DFT results

Q: What does GGA-PBEsol give for Zr3MoRu2 (space group P4/mmm)?
A: The E_f is -0.4 eV per atom.

Task: estimate the r²SCAN result for Zn5S2Te3 (space group No. 119).
Answer: E_f -0.7 eV per atom

Task: estimate the HSE result for V2SiGe (space group P21).
Answer: E_f -0.4 eV per atom

Task: estimate the r²SCAN result for TaVN2 (space group No. 157).
Answer: E_f -1.2 eV per atom

Task: estimate the r²SCAN result for ScGaAlN3 (space group No. 164).
Answer: E_f -1.2 eV per atom

Q: What does LDA give for LaCuAs (space group No. 187)?
A: The E_f is -0.9 eV per atom.

Task: estimate the LDA result for V2CAl (space group No. 166).
Answer: E_f -0.5 eV per atom
Measurements on V2CAl (P63/mmc) find a formation enthalpy of -188 kJ/mol, or -0.488 eV per atom (give or take 0.037, at 298 K, from a reaction's equilibrium temperature).

Q: What does MS-B86bl give for YSc3Pd4 (space group P4/mmm) (remark: doubtful: it includes the strain energy of another functional's geometry)?
A: The E_f is -0.9 eV per atom.

Q: What does optB88-vdW give for SrGeP2 (space group No. 122) (remark: doubtful: it includes the strain energy of another functional's geometry)?
A: The E_f is -0.6 eV per atom.

Task: estimate the PET-OMat-S (machine-learned potential) result for Y3NbRu4 (space group No. 123).
Answer: E_f -0.3 eV per atom

Task: estimate the LDA result for cobalt monoboride (space group No. 62).
Answer: E_f -0.5 eV per atom

Task: estimate the optB88-vdW result for lithium tetrabromozincate (space group No. 82).
Answer: E_f -1.6 eV per atom

Task: estimate the PET-OMat-S+D3(BJ) (machine-learned potential) result for Ag2HgGeTe4 (space group No. 121).
Answer: E_f 0.0 eV per atom

Task: estimate the HSE result for Zr3N2 (space group No. 166).
Answer: E_f -1.5 eV per atom

Task: estimate the MACE-MPA-0+D3(BJ) (machine-learned potential) result for YHSe2 (space group No. 31).
Answer: E_f -1.2 eV per atom

Q: What does r²SCAN give for BaSr2Sb2 (space group No. 164)?
A: The E_f is -1.3 eV per atom.